DFT results

Q: What does optB88-vdW give for epsilon-iron (+0.5% (0001) biaxial strain) (remark: without LO-TO splitting)?
A: The top zone-centre optical mode is 397 cm⁻¹.

Q: What does DFT (r2SCAN) give for LuNi₂Si₂ (I4/mmm) (-2% (001) biaxial strain) (remark: without LO-TO splitting)?
A: The top zone-centre optical mode is 426 cm⁻¹.

Task: estimate the DFT (PBEsol) result for Ga₄P₃As (Amm2) (remark: without LO-TO splitting).
Answer: top zone-centre optical mode 356 cm⁻¹

Q: What does EAM (force field) give for Pt₂Al (P6₃/mmc) (remark: doubtful: it relaxed to a cell whose proportions differ from the given one's by over 8%; without LO-TO splitting)?
A: The top zone-centre optical mode is 258 cm⁻¹.

Task: estimate the PET-OMat-S (machine-learned potential) result for GeSi₁₄C (P3m1) (remark: without LO-TO splitting).
Answer: top zone-centre optical mode 708 cm⁻¹

Task: estimate the SevenNet-0+D3(BJ) (machine-learned potential) result for TiSnS₄ (P3̄m1) (-0.8% (0001) biaxial strain) (remark: without LO-TO splitting).
Answer: top zone-centre optical mode 346 cm⁻¹

Q: What does DFT (PBEsol) give for Sn2CdSeTe2 (P3m1) (remark: without LO-TO splitting)?
A: The top zone-centre optical mode is 140 cm⁻¹.

Task: estimate the DFT (PBEsol) result for Ca3SeTe2 (P-6m2) (remark: without LO-TO splitting).
Answer: top zone-centre optical mode 255 cm⁻¹

Task: estimate the DFT (PBE) result for TaNbO₄ (Cmmm) (remark: without LO-TO splitting).
Answer: top zone-centre optical mode 612 cm⁻¹

Q: What does EAM (force field) give for TiTa (Cmmm) (uniaxial strain ∥ [100]: -0.8%) (remark: without LO-TO splitting)?
A: The top zone-centre optical mode is 244 cm⁻¹.

Q: What does DFT (PBEsol) give for w-aluminum nitride (remark: without LO-TO splitting)?
A: The top zone-centre optical mode is 712 cm⁻¹.
When AlN (F-43m) is measured, the highest zone-centre phonon is 646 cm⁻¹ (film, infrared spectroscopic ellipsometry).

Task: estimate the DFT (PBEsol) result for a 2D slab of MoReS₄ (remark: without LO-TO splitting).
Answer: top zone-centre optical mode 414 cm⁻¹

Task: estimate the DFT (PBEsol) result for SnSi3 (P3m1) (remark: without LO-TO splitting).
Answer: top zone-centre optical mode 457 cm⁻¹

Task: estimate the DFT (PBEsol) result for InBN₂ (P3m1) (remark: without LO-TO splitting).
Answer: top zone-centre optical mode 1136 cm⁻¹

Task: estimate the DFT (r2SCAN) result for Mg₄S₃Te (P3m1) (remark: without LO-TO splitting).
Answer: top zone-centre optical mode 398 cm⁻¹

Task: estimate the MACE-MPA-0 (machine-learned potential) result for Ta3Zr2N5 (R-3m) (remark: without LO-TO splitting).
Answer: top zone-centre optical mode 494 cm⁻¹